BaV2(P2O7)2 (C2/c): theory against experiment

Volume. Calculations give 12.61 Å³/atom with r²SCAN+U. Experiment gives 12.52 Å³/atom (diffraction).